Calculated properties

## Ga3AlN3P (Cm)
r2SCAN results
formation energy from the elements: -0.59 eV per atom

## RuCoSi2 (P4/mmm)
MACE-MPA-0 (machine-learned potential) results
formation energy from the elements: -0.51 eV per atom

## CoPtRhCuAl8 (Cmmm)
PET-OMat-S (machine-learned potential) results
formation energy from the elements: -0.44 eV per atom

## Hg7Se2Te5 (Cm)
r2SCAN results
formation energy from the elements: -0.20 eV per atom

## ordered YAl0.5In0.5N2 (Pmm2)
PET-OMAD-S (machine-learned potential) results
formation energy from the elements: -1.10 eV per atom

## MoSeTe (Cm), sheet, 1-layer-thick film
vdW-DF results
remark: doubtful: it includes the strain energy of another functional's geometry
formation energy from the elements: -0.22 eV per atom

## CdSn5O6 (Pm), sheet, 1-layer-thick film
MACE-MPA-0 (machine-learned potential) results
remark: doubtful: it includes the strain energy of another functional's geometry
formation energy from the elements: -1.28 eV per atom

## ordered NiSb0.5As0.5 (P-6m2)
r2SCAN results
remark: doubtful: it includes the strain energy of another functional's geometry
formation energy from the elements: -0.24 eV per atom

## Y2AlN3 (R3)
PBEsol results
formation energy from the elements: -1.47 eV per atom

## ordered GaSb0.5As0.5 (P4mm)
LDA results
remark: doubtful: it includes the strain energy of another functional's geometry
formation energy from the elements: 0.00 eV per atom

## HfZrCN (P4/mmm)
PET-MAD-S 1.6 (machine-learned potential) results
formation energy from the elements: -1.57 eV per atom

## GeBi2Te4 (R-3m), sheet, 1 layer
PET-MAD-S 1.6 (machine-learned potential) results
remark: doubtful: it includes the strain energy of another functional's geometry
formation energy from the elements: -0.20 eV per atom

## ordered In0.75Al0.25P0.75Sb0.25 (Aem2)
BLYP+D3(BJ) results
formation energy from the elements: -0.28 eV per atom

## Zr3GeSi2N8 (Pm)
LDA results
formation energy from the elements: -1.33 eV per atom

## Ca2AuN (Cmcm)
rev-vdW-DF2 results
remark: doubtful: it includes the strain energy of another functional's geometry
formation energy from the elements: -0.92 eV per atom

## Ni2In3 (P-3m1)
PBE results
remark: doubtful: it includes the strain energy of another functional's geometry
formation energy from the elements: -0.15 eV per atom
experiment: formation enthalpy = -103.6 kJ/mol (298.15 K, experimental value quoted from Schmid)

## Al5PAs4 (R3m)
WC results
remark: doubtful: it includes the strain energy of another functional's geometry
formation energy from the elements: -0.48 eV per atom

## ordered Mg0.875Zn0.125S (P3m1)
MACE-MPA-0 (machine-learned potential) results
formation energy from the elements: -1.35 eV per atom

## SnMoO5 (Pmc21)
PBEsol results
formation energy from the elements: -1.62 eV per atom

## ditantalum pentoxide (Ta2O5) (Pbam)
PBE results
formation energy from the elements: -2.78 eV per atom
experiment: Ta2O5 (phase not stated): formation enthalpy = -2090.9 kJ/mol, or -3.0958 eV/atom (298 K)

## ordered BiSeI0.25Br0.75 (Pm)
r2SCAN results
formation energy from the elements: -0.65 eV per atom

## ordered ScTa0.5Nb0.5O4 (C2)
LDA results
formation energy from the elements: -3.70 eV per atom

## Ni2RhTe4 (C2/m)
PBEsol results
formation energy from the elements: -0.30 eV per atom

## InGaO3 (R-3)
SevenNet-l3i5 (machine-learned potential) results
formation energy from the elements: -1.67 eV per atom